Crystal; Symmetry; Case; Functional; Remark; Result; experimental value
Sb3AlAs4; Pmm2, No. 25; in the unit cell of In3AlAs4; PBE; -; "⟨d_NN⟩ 2.607 Å; mean Sb-site bond distance (CN = 4) 2.784 Å"; -
thortveitite-type zinc pyrovanadate; -; -; SevenNet-l3i5 (machine-learned potential); doubtful: it relaxed to a cell whose proportions differ from the given one's by over 8%; atomic volume 12.7 Å3/atom; volume 12.71 Å³/atom (diffraction)
copper (Cu); Fm-3m, No. 225; +3% (110) biaxial strain; GFN1-xTB (tight binding); -; "E(ε) − E(0) 6.330 meV/atom; mean in-plane stress σ_∥ (positive = tensile) 2.680 GPa"; -
FePtNi2; P2/m; -; LDA (VWN); -; "density of states within about 0.2 eV of the Fermi energy 1.147 states/eV per atom; ⟨v_F⟩ 2.667 10⁵ m/s; DOS spin polarization near E_F -65.04 %; largest local magnetic moment (spin contribution) 2.810 μB"; -
gallium indium nitride GaInN2; Pmn2_1, No. 31; Pm configuration, 50% heteroatomic pairs; GFN1-xTB (tight binding); -; atomic volume 14.9 Å3/atom; -
zirconium titanium oxide ZrTi3O8; C222, No. 21; -; SevenNet-l3i5+D3(BJ) (machine-learned potential); -; formation enthalpy -3.11 eV per atom; -
CdI2-type magnesium iodide; -; +1.6% (0001) biaxial strain; PET-OMAD-S+D3(BJ) (machine-learned potential); -; "E(ε) − E(0) 2.809 meV/atom; mean in-plane stress σ_∥ (positive = tensile) 0.876 GPa"; -
hafnium silicate (HfSiO4); P2, No. 3; uniaxial [010] strain of -1.5%; r2SCAN; -; "lattice parameter a 5.737 Å; b 6.063 Å; cell parameter along the c axis 9.521 Å; ρ 4.072 g/cm^3; ⟨d_NN⟩ 1.701 Å; minimum distance from Si to its nearest neighbors 1.614 Å"; unstrained HfSiO4 (tetragonal, I41/amd): density 7 g/cm³ (298 K)